When a two-dimensional structure of monoclinic manganese selenophosphate (MnPSe₃) (space group C2/m) (thickness of 2 layers) is calculated with DFT (LDA), the density of states within about 0.2 eV of the Fermi energy is 0.365 states/eV per atom, the spin polarization near the Fermi level is 43.31 % and the largest single-site spin moment (m_max) is 4.440 μ_B. We ran PET-MAD-S 1.6 (machine-learned potential) on tetragonal rubidium tetrachloroplatinate(II) (Rb₂PtCl₄) (space group P4/mmm) and found that its mean atomic volume is 32 Å3/atom. We ran DFT-PBEsol on the point defect Cuᵢ⁰ in WZ aluminium arsenide (calculated in a cell of 36 atoms) (remark: doubtful) and found that its net spin magnetization integrated over the cell is 0.500 μ_B and its largest single-site spin moment (m_max) is 0.057 μ_B. We ran DFT-PBEsol on monoclinic Ni₄Pt₃Mn₅ (space group Pm) (remark: not the ground state) and found that its formation energy is -0.1 eV atom⁻¹. We ran DFT (LDA) on orthorhombic Cd₂SSe (100) (space group Pmn2₁) (t_film = 6.3 Å) and found that its CBM depth below vacuum is 4.3 eV. When the point defect Va_B⁰ in orthorhombic molybdenum tetraboride (MoB₄) (space group Immm) (calculated in a cell of 25 atoms) is calculated with DFT-PBE, the average nearest-neighbor outward relaxation at the defect site is 0.139 Å and the maximum host-atom displacement is 0.235 Å. When bulk GaAs (F-43m) is measured, the band gap is 1.43 eV (bulk). We ran HSE06@PBE on a (110) slab of gallium monoarsenide (GaAs) (t_film = 6.1 Å) and found that its computed band gap Eg is 0.9 eV. We ran DFT-PBE on a (010) slab of orthorhombic tantalum(V) oxide (Ta₂O₅) (space group Pmmn) (t_film = 6.6 Å) and found that its surface energy is 0.6 J/m². We ran DFT-r2SCAN on a (110) slab of sinoite (disilicon dinitride oxide) (t_film = 14.2 Å) and found that its CBM depth below vacuum is 2.6 eV. We ran MACE-MPA-0 (machine-learned potential) on the point defect Va_Co⁰ in cubic Co₄YLu (space group F4̄3m) (pure-element reservoirs, 24-atom supercell) and found that its ΔEf is 1.7 eV. We ran DFT-r2SCAN on trigonal TiSiC₂ (112̄0) (space group P3m1) (t_film = 6.4 Å) and found that its surface energy is 2.1 J/m². We ran DFT (LDA) on a neutral N vacancy (next to 3 Ge and 1 Si) in Ge3Si3N8 (space group R-3m) (28-atom cell, from the pure elements) and found that its ΔEf is 4.3 eV. Experiment gives Li2Se (Fm-3m) a volume of 18.05 Å³/atom (diffraction). We ran WC on antifluorite Li2Se (space group Fm-3m) and found that its mean atomic volume is 18 Å3/atom. We ran DFT (LDA) on a two-dimensional structure of monoclinic SnSSe (space group C2/m) (1 monolayer) and found that its valence band maximum below the vacuum level is 6.3 eV. When PbSnSTe (space group R3m) is calculated with DFT-HSE06, the computed smallest valence-to-conduction band gap at the same k-point is 0.318 eV. We ran DFT-PBEsol on hexagonal Zn₂Ag (space group P6₃/mmc) (remark: doubtful) and found that its density of states within about 0.4 eV of the Fermi energy is 0.195 states/eV per atom. We ran PET-OMat-S (machine-learned potential) on trigonal Al₄In₂As₃P₃ (space group P3m1) and found that its mean atomic volume is 24 Å3/atom. We ran PET-OMat-S+D3(BJ) (machine-learned potential) on monoclinic Sb₂S₂Te (space group Cm) and found that its mean atomic volume is 26 Å3/atom. When monoclinic NiFeSi₂ (100) (space group P2₁) (t_film = 13.4 Å) is calculated with PET-OMat-S (machine-learned potential), the surface energy is 1.6 J/m². We ran DFT-PBEsol on rhombohedral V₃W₂NbC₃ (space group R3) and found that its mean atomic volume is 12 Å3/atom. When Na3PSe4 (space group P-421c) is calculated with HSE06@PBE, the computed widest DOS gap near the Fermi level EF is 2.015 eV and the computed E_LUMO − E_HOMO is 2.015 eV. We ran DFT (LDA) on rhombohedral Al₄Cd₂Se₇S (space group R3m) and found that its hole effective mass mh* harmonically averaged over directions is 0.556 mₑ and its excess enthalpy over a mechanical mixture of I41/amd CdAl₂S₄ and I41/amd CdAl₂Se₄ is 6.034 meV per atom. We ran DFT-PBEsol on a (110) slab of tetragonal niobium monophosphide (NbP) (space group I4₁md) (t_film = 10.6 Å) and found that its work function is 3.9 eV. When orthorhombic HgGeSe₂ (100) (space group Pmn2₁) (t_film = 5.9 Å) is calculated with DFT-PBEsol, the surface energy is 0.4 J/m².